Within DFT-LDA, a 2D slab of rhombohedral Bi2 Te3 (space group No. 166) (3-layer slab) is found to have an EA of 4.7 eV. Measurements on Bi2 Te3 (R-3m) find an electron affinity of 5.2 eV.
Within PET-OMat-S (machine-learned potential), B substituting for Si in Hf2SnSiO8 (space group I-4m2) (1 in 4) is found to have a substitution energy of 2.9 eV.
Neutral indium on the selenium site in a sheet of In2 S1 Se1 (calculated in a cell of 36 atoms) was studied in GGA-PBE (remark: doubtful), where its net spin magnetic moment per cell equals 0.499 μB and its largest atomic spin magnetic moment equals 0.034 μB.
Within HSE06 hybrid DFT, trigonal Hg1 Mn1 Se1 Te1 (space group No. 156) (remark: not the ground state) is found to have a total magnetic moment per atom of 1.2 μ_B/atom.
Within rev-vdW-DF2, rhombohedral Cl2 Fe1 (space group No. 166) is found to have a cell volume per atom of 20 Å³/atom. As measured, Cl2 Fe1 (R-3m) has a volume of 21.91 Å³/atom (diffraction).
A tin dopant on a phosphorus site in SD-Li2PNO2 (site fraction 1/6) was studied in r2SCAN meta-GGA, where its calculated largest energy gap near the Fermi level equals 4.231 eV and its calculated E_gap (HOMO-LUMO) equals 0.383 eV.
Within GGA-PBE, a zinc dopant on an arsenic site in rhombohedral As2 Cu4 K1 (space group No. 166) (site fraction 1/8) is found to have a cell parameter a of 4.167 Å, a cell length c of 25.97 Å, a mean dopant–neighbour distance over the 7 closest atoms of 2.522 Å and a change in cell volume per atom of 0.637 %.
rhombohedral Ag3 Cu1 O1 S1 (space group No. 160) was studied in GGA-PBE, where its crystal density equals 5.851 g/cc, its average distance from each atom to its closest neighbor equals 2.021 Å, its cell parameter a equals 7.441 Å, its cell length c equals 7.728 Å, its mean bond length at the Ag site for 2-fold coordination equals 2.232 Å and its mean bond length at the Cu site for 2-fold coordination equals 1.970 Å.
Within r²SCAN+D3(BJ)-ATM, a neutral Ga vacancy (site 1 of 2) in Ga2ScN3 (space group P63mc) (48-atom cell) is found to have a net spin magnetic moment per cell of 3 μB and a largest atomic spin magnetic moment of 0.632 μB.
Within r2SCAN meta-GGA, a (100) slab of t-ZrO2 (thickness t = 3.6 Å) is found to have an EA of 2.4 eV. Experiment gives ZrO2 (phase not stated) an electron affinity of 2.07 eV.
Within GGA-PBEsol, LaNi2Ge2 (space group I4/mmm) is found to have a density of states N(E) averaged over approximately EF ± 0.2 eV of 0.782 states/eV per atom.
orthorhombic Al1 As2 Ga2 Sb1 (space group No. 44) was studied in GGA-PBEsol (remark: doubtful: it includes the strain energy of another functional's geometry), where its formation energy per atom equals -0.2 eV/atom.
A (11-20) slab of trigonal Ag1 Sb1 Se1 Te1 (space group No. 156) (thickness t = 8.5 Å) was studied in MACE-MPA-0 (machine-learned potential), where its surface energy per unit area equals 0.2 J m-2.
A (11-20) slab of rhombohedral As1 Bi1 Ga1 In1 (space group No. 160) (thickness t = 13.2 Å) was studied in GGA-PBE (remark: doubtful: it includes the strain energy of another functional's geometry), where its surface energy per unit area equals 0.4 J m-2.
A (100) slab of orthorhombic Au1 Cu1 Sn8 (space group No. 21) (thickness t = 6.4 Å) was studied in GGA-PBEsol, where its average distance from each atom to its closest neighbor equals 2.627 Å, its height difference between the highest and lowest nuclei in the film equals 4.644 Å and its minimum interatomic distance equals 2.560 Å.
Within r²SCAN+rVV10, the (11-20) surface of NiAl3 (space group R-3m) (5.7 Å film) (remark: doubtful: it includes the strain energy of another functional's geometry) is found to have a surface energy per unit area of 1.6 J m-2.